First-principles data

rhombohedral ordered W₀.₅Mo₀.₅S₂ (R3m, #160), uniaxially strained by +2% along [11-20] by SevenNet-l3i5+D3(BJ) (machine-learned potential) → strain energy 3.209 meV per atom, uniaxial normal stress (compression negative) 2.989 GPa
hexagonal Pb₂RbPBr₂ (P-6m2, #187), under biaxial strain of +1% in the (0001) plane by RPBE → strain energy 0.953 meV per atom, mean biaxial stress (tension positive) 0.438 GPa
trigonal Hg₂MgS₂Se (P3m1, #156) by DFT-PBE (remark: doubtful: the gap is so narrow that the bands may be inverted) → effective mass of electrons 0.04 mₑ
cubic CuInRb₂Cl₆ (Fm-3m, #225) by PET-OMat-S (machine-learned potential) → volume 26.8 A^3/atom
monoclinic ordered GeS₀.₂₅Se₀.₇₅ (Pm, #6) by GW (G0W0 from PBE) → calculated E_gap 1.16 eV [expt.: GeS0.25Se0.75 (alloy, Pnma): band gap 1.27 eV (nanostructure, diffuse reflectance)]
trigonal In₃NP₂ (P3m1, #156) by DFT-PBEsol → lowest optical phonon frequency at Γ (imaginary shown as negative) 44.66 cm⁻¹
tetragonal RuTiSr₂O₆ (P4/mmm, #123) by DFT-PBE (remark: doubtful) → magnetic moment per atom 0.07 μ_B/atom
monoclinic Sn₃TiS₄Se₄ (C2/m, #12) by DFT (r2SCAN) → d_min(S–first shell) 2.446 angstrom, longest S bond length in the first coordination shell 2.601 angstrom
monoclinic magnesium metasilicate (C2/m, #12) by DFT (r2SCAN) (remark: doubtful) → hole conductivity effective mass (directional harmonic mean) 9.181 mₑ
β-Y2Si2O7 (C2/m), +1.12% shear strain between [010] and [100] by PBEsol0 (remark: doubtful: it includes the strain energy of another functional's geometry) → strain energy 0.283 meV per atom
monoclinic MnMgOS (Cm, #8), uniaxially strained by +3.6% along [100] by DFT-PBEsol → maximum local spin moment 4.033 μB
tetragonal Ni₂PdFe (P4/mmm, #123) by PET-OMat-S (machine-learned potential) → isotropic shear modulus μ (Hill approximation) 83.75 GPa, E_VRH 215.4 GPa, stiffness matrix element C11 238.3 GPa, stiffness matrix element C12 132.2 GPa, stiffness matrix element C13 133.8 GPa, stiffness matrix element C33 231.4 GPa
monoclinic ordered AlAs₀.₇₅Sb₀.₂₅ (Cm, #8), under biaxial strain of +3% in the (010) plane by DFT-PBEsol → hole conductivity effective mass (directional harmonic mean) 0.190 mₑ, strain energy 17.98 meV per atom, mean biaxial stress (tension positive) 3.859 GPa
orthorhombic nickel diantimonide (Pnnm, #58), under biaxial strain of -1% in the (010) plane by DFT-PBE → lattice parameter a 5.169 angstrom, lattice constant b 6.405 angstrom, lattice constant c 3.857 angstrom, density ρ 7.861 g cm⁻³, nearest-neighbor distance averaged over all atoms 2.554 angstrom, d_min(Ni–first shell) 2.554 angstrom [expt.: NiSb2 (Pnnm): a = 5.184, b = 6.318, c = 3.481 Å (diffraction, on the paper's own axes); unstrained NiSb2 (marcasite, Pnnm): density 8.01 g/cm³ (from X-ray cell)]
trigonal GeSi₅C₆ (P3m1, #156) by DFT-PBEsol → stiffness matrix element C33 527.7 GPa, stiffness matrix element C44 154.0 GPa
tetragonal AgLi₅O₂S (P4/mmm, #123), uniaxial [100] strain of +1.5%, laterally clamped by DFT (r2SCAN) (remark: doubtful) → effective mass of electrons 0.82 mₑ
AlGaNAs (P-6m2) by PBE+D3(BJ) → volume 19.9 A^3/atom
cubic SnAg (Pm-3m, #221) by DFT (r2SCAN) (remark: without LO-TO splitting) → ω_max(Γ) 74 cm⁻¹
monoclinic Al₂Ga₂N₃As (Cm, #8) by DFT (r2SCAN) → near-Fermi-level density of states (DOS, window half-width ≈ 0.2 eV) 0.088 states/eV per atom
trigonal ZnAg₂GeH₈ (P3m1, #156) by PET-MAD-S 1.6 (machine-learned potential) → volume 13.6 A^3/atom
monoclinic Al₃GaP₂As₂ (Pm, #6) by DFT-PBE → calculated Eg (direct) 1.500 eV
triclinic SnGeSi₂O₈ (P1, #1), uniaxially strained by +1.6% along [001] by DFT-PBE → longest Sn bond length in the first coordination shell 1.964 angstrom, average Poisson strain -0.374 %
tetragonal SnZnLi₂Se₄ (I-4, #82) by DFT-PBE → effective mass of electrons 0.25 mₑ
monoclinic ZrHfBaCaO₆ (Pm, #6), uniaxially strained by +2% along [100] by DFT-PBEsol → effective mass of electrons 0.68 mₑ
1T-titanium disulfide, under biaxial strain of +2% in the (0001) plane by r²SCAN+rVV10 → strain along the (0001) plane normal -0.974 %
cubic In₂RhLi (Fm-3m, #225) by DFT-PBE → near-Fermi-level density of states (DOS, window half-width ≈ 0.2 eV) 0.386 states/eV per atom, average vF 8.768 10⁵ m/s, isotropic shear modulus μ (Hill approximation) 37.45 GPa, E_VRH 98.77 GPa, stiffness matrix element C11 113.5 GPa, stiffness matrix element C12 79.58 GPa
SnSi3C4 (Pmm2) by PET-MAD-S 1.6 (machine-learned potential) (remark: without LO-TO splitting) → ω_max(Γ) 853 cm⁻¹
HfSiC2 (P3m1) by DFT-PBE → effective mass of electrons 0.56 mₑ
trigonal TiCaO₂Te (P3m1, #156), strained +6.75% in shear between [0001] and [1-100] by DFT (r2SCAN) → near-Fermi-level density of states (DOS, window half-width ≈ 0.2 eV) 0.134 states/eV per atom, strain energy 10.48 meV per atom, shear stress 2.740 GPa
Co9Mn5 (P3m1) by DFT-PBEsol → near-Fermi-level density of states (DOS, window half-width ≈ 0.4 eV) 1.380 states/eV per atom, spin polarisation near the Fermi level 0.79 %, maximum local spin moment 1.444 μB
TiWO5 (Pmn21), -1% biaxial strain in the (001) plane by PET-OMAD-S (machine-learned potential) → strain energy 2.227 meV per atom, mean biaxial stress (tension positive) -2.784 GPa
hexagonal TaHfN₂ (P-6m2, #187) by DFT-PBEsol → volume 10.8 A^3/atom